{"formula": "CoIn6Bi2", "sg": "P-62m", "xc": "r2SCAN+rVV10", "Bi 6s-band center vs. E_F (occupied states) [eV]": -10.75, "bismuth 6p occupation number per atom": 3.1, "Bi 6p-band center vs. E_F (occupied states) [eV]": -2.94}
{"formula": "As2 P1 Sc6 Se3", "sg": "#12", "xc": "r2SCAN", "plasma energy ħω_p [eV]": 3.71, "rms Fermi velocity ⟨v_F²⟩^(1/2) [×10⁵ m/s]": 5.15, "figure of merit ρ_0λ [×10⁻¹⁶ Ω m²]": 19.4, "lowest free-carrier plasma energy [eV]": 3.09, "plasma frequency along the direction where it is highest [eV]": 4.03, "ρλ product along the best axis [×10⁻¹⁶ Ω m²]": 17.0}
{"formula": "Al3 Pd1 Sn2 Y3", "sg": "#189", "xc": "r2SCAN", "tin 5s occupation number per atom": 1.2, "Sn 5s-band center vs. E_F (occupied states) [eV]": -8.19, "tin 5p occupation number per atom": 3.0, "Sn 5p-band center vs. E_F (occupied states) [eV]": -2.96}
{"formula": "Ga4 Nb1 Ti2", "sg": "#139", "xc": "r2SCAN", "imaginary dielectric function ε_2 (interband only) at 3 eV": 14, "imaginary dielectric function ε_2 (interband only) at 5 eV": 13}
{"formula": "Cu1 Ni6 Ti1", "sg": "#123", "xc": "r2SCAN", "real relative permittivity (n² − k²) at 633 nm": -10, "ε″(633 nm)": 38}
{"formula": "CuC5NH5Cl3", "sg": "#2", "xc": "HSE06", "largest unsigned sphere-projected magnetic moment among copper sites [Bohr magnetons]": 0.65}
{"formula": "La3 Pt1 Se2", "sg": "#71", "xc": "r2SCAN+rVV10", "lanthanum 5d occupation number per atom": 2.0, "La 5d-band center vs. E_F (occupied states) [eV]": -2.83, "lanthanum 4f occupation number per atom": 0.2, "La 4f-band center vs. E_F (occupied states) [eV]": -2.72, "platinum 5d occupation number per atom": 8.8, "Pt 5d-band center vs. E_F (occupied states) [eV]": -3.69}
{"formula": "Nb4 Rh1 W3", "sg": "#47", "xc": "r2SCAN", "resistivity–mean free path product along the worst axis [×10⁻¹⁶ Ω m²]": 12.0}
{"formula": "Ba3 Ni2 Zn4", "sg": "#12", "xc": "r2SCAN", "resistivity–mean free path product along the worst axis [×10⁻¹⁶ Ω m²]": 33.3}
{"formula": "Au1 Bi2 Ce1", "sg": "#129", "xc": "r2SCAN+rVV10", "density of states at the Fermi level with spin-orbit coupling [per eV per atom]": 0.42}
{"formula": "Ba2 O4 Pd1", "sg": "#139", "xc": "r2SCAN", "optical reflectivity R at 450 nm [%]": 13, "optical reflectivity R at 550 nm [%]": 25, "optical reflectivity R at 633 nm [%]": 35, "optical reflectivity R at 650 nm [%]": 33}
{"formula": "Ca1 Ga6 Pt4", "sg": "#187", "xc": "r2SCAN", "enthalpy of formation [eV atom⁻¹]": -0.76}
{"formula": "Co1 Fe1 Sc1 Zr1", "sg": "#216", "xc": "r2SCAN", "logarithmic volume derivative of the magnetic moment": 2.48, "bulk modulus −V(∂P/∂V) [GPa]": 113}
{"formula": "Cs1 I4 K1 Sn1", "sg": "#107", "xc": "r2SCAN+rVV10", "cesium 5p occupation number per atom": 6.0, "band center ε_5p − E_VBM of occupied Cs states [eV]": -8.96, "potassium 3p occupation number per atom": 6.0, "band center ε_3p − E_VBM of occupied K states [eV]": -14.81, "tin 5s occupation number per atom": 1.9, "band center ε_5s − E_VBM of occupied Sn states [eV]": -6.15}
{"formula": "bismuth(III) selenide (Bi2Se3)", "sg": "#12", "observed": "Bi2Se3 (rhombohedral layered (tetradymite), R-3m): electron mass = 0.105 m_e (in the basal plane, magnetoabsorption)", "xc": "r2SCAN+rVV10", "electron effective mass at 20° from [10−1] [m_e]": 0.17, "effective mass of electrons along the crystallographic b axis [m_e]": 0.24, "electron effective mass at 2° from [101] [m_e]": 0.73}
{"formula": "titanium ditelluride (TiTe2)", "sg": "#166", "observed": "TiTe2 (P-3m1): band gap = 0 eV (metallic, no gap)", "xc": "HSE06", "computed E_g (with SOC) [eV]": 0.00}